Task: estimate the DFT (PBEsol) result for B20 NiSi.
Answer: volume 11.2 Å³/atom
As measured, NiSi (Pnma) has a volume of 12.09 Å³/atom (diffraction).

Q: What does HSE06 hybrid DFT give for CdSc2S4 (Ama2) (remark: doubtful: it includes the strain energy of another functional's geometry)?
A: The energy relative to the I-4 order is -43.96 meV/atom.

Q: What does r2SCAN meta-GGA give for hexagonal InN (uniaxial strain ε = +0.75% along [1-100])?
A: The lattice constant a is 3.569 Å, the lattice constant c is 5.717 Å, the density is 6.821 g/cm³, the mean distance to the nearest neighbour is 2.165 Å, the shortest distance from N to its first shell of neighbours is 2.165 Å and the longest distance from N to its first shell of neighbours is 2.175 Å.
Measurements on unstrained InN (wurtzite, P63mc) find a = 3.53, c = 5.7 Å (powder X-ray diffraction) and a density of 6.88 g/cm³ (300 K).

Q: What does DFT (PBE) give for Ge1 Mg2 O6 Si1 (#146)?
A: The theoretical smallest direct gap is 3.508 eV.

Q: What does r2SCAN meta-GGA give for Hf1 Si4 W3 (#25)?
A: The theoretical band gap is 0.00 eV.

Task: estimate the DFT (PBEsol) result for ordered LaCl₁.₅Br₁.₅ (#174).
Answer: bulk modulus 34 GPa

Task: estimate the r2SCAN meta-GGA result for Al1 As1 C2 Ti4 (#187).
Answer: density of states within about 0.2 eV of the Fermi level 0.539 states/eV per atom

Task: estimate the rigid-ion Morse (force field) result for Mg1 O3 Si1 (#12) (+4.5% (001) biaxial strain).
Answer: energy relative to the unstrained cell 34.19 meV/atom and mean in-plane stress, positive in tension 10.82 GPa

Task: estimate the MACE-MPA-0 (machine-learned potential) result for M'-YTaO4 (P2/c) (-0.75% biaxial strain in the (001) plane).
Answer: volume 12.6 Å³/atom
Experiment gives unstrained YTaO4 (P2/c) a volume of 12.22 Å³/atom (diffraction).

Task: estimate the rev-vdW-DF2 result for Cd1 P1 Te3 (#148) (applied [1-100]–[11-20] shear of +5.4%).
Answer: energy relative to the unstrained cell 5.394 meV/atom and shear stress 1.058 GPa

Task: estimate the r2SCAN meta-GGA result for Bi1 Na1 O6 V2 (#1).
Answer: magnetic moment 0.00 μB/atom

Task: estimate the HSE06@PBE result for monoclinic WO3 (P21/c).
Answer: theoretical smallest direct gap 2.959 eV
Experiment gives it a smallest direct gap of 3.5 eV (direct optical gap, photoelectrochemical).

Task: estimate the GW (G0W0@PBE) result for Be1 Li1 Sb1 (#186).
Answer: theoretical band gap 1.33 eV

Task: estimate the r2SCAN meta-GGA result for Ba1 Ca1 Hf2 O6 (#123) (remark: doubtful).
Answer: hole mass (harmonic mean over directions) 1.257 m_e

Task: estimate the DFT (PBE) result for ordered CoGe₀.₅Si₀.₅ (#4) (uniaxial strain ε = -1% along [001]).
Answer: lattice constant a 6.414 Å, lattice constant b 4.544 Å, lattice constant c 6.369 Å, density 7.823 g/cm³, mean distance to the nearest neighbour 2.332 Å and shortest distance from Co to its first shell of neighbours 2.286 Å

Task: estimate the DFT (PBEsol) result for a two-dimensional crystal of Nb4 Se4 Si1.
Answer: mean distance to the nearest neighbour 2.578 Å, height between the outermost atoms 6.944 Å, lattice constant a 4.677 Å, lattice constant b 9.819 Å and mean distance from the Se site to its 4 nearest neighbours 2.677 Å

Task: estimate the MEAM (force field) result for MnFe2 (C2/m) (-0.75% biaxial strain in the (001) plane).
Answer: energy relative to the unstrained cell 0.684 meV/atom and mean in-plane stress, positive in tension -1.234 GPa

Task: estimate the DFT (PBEsol) result for AgAlSn (I4mm) (on the lattice of AgInSn) (remark: doubtful).
Answer: density of states within about 0.2 eV of the Fermi level 0.449 states/eV per atom and mean Fermi velocity 10.33 10⁵ m/s

Task: estimate the DFT (PBE) result for B1 LiH (remark: without LO-TO splitting).
Answer: highest zone-center phonon 592 cm-1
Experimentally, it has a highest zone-centre phonon of 590.4 cm⁻¹ (zone-centre TO phonon).

Q: What does PET-OMAD-S (machine-learned potential) give for GaSb (Cmcm) (at 2 GPa)?
A: The volume is 22.0 Å³/atom.

Task: estimate the r2SCAN meta-GGA result for Al3 As1 P2 (#25).
Answer: hole mass (harmonic mean over directions) 0.426 m_e

Task: estimate the r2SCAN meta-GGA result for ordered AlP₀.₄As₀.₆ (#44).
Answer: formation energy -0.67 eV/atom

Q: What does PET-MAD-S 1.6 (machine-learned potential) give for PbGe2S3 (P-3m1)?
A: The elastic constant C44 is 53.07 GPa, the Poisson's ratio (Hill average) is 0.251, the longitudinal speed of sound in a polycrystal is 4.422 km/s, the transverse speed of sound in a polycrystal is 2.549 km/s and the elastic Debye temperature is 299.7 K.

Task: estimate the DFT (PBE) result for PdPt3Ge4 (Pm) (+0.75% biaxial strain in the (010) plane).
Answer: lattice constant a 5.866 Å, lattice constant b 3.678 Å, lattice constant c 6.260 Å, density 12.08 g/cm³, mean distance to the nearest neighbour 2.519 Å and shortest distance from Ge to its first shell of neighbours 2.512 Å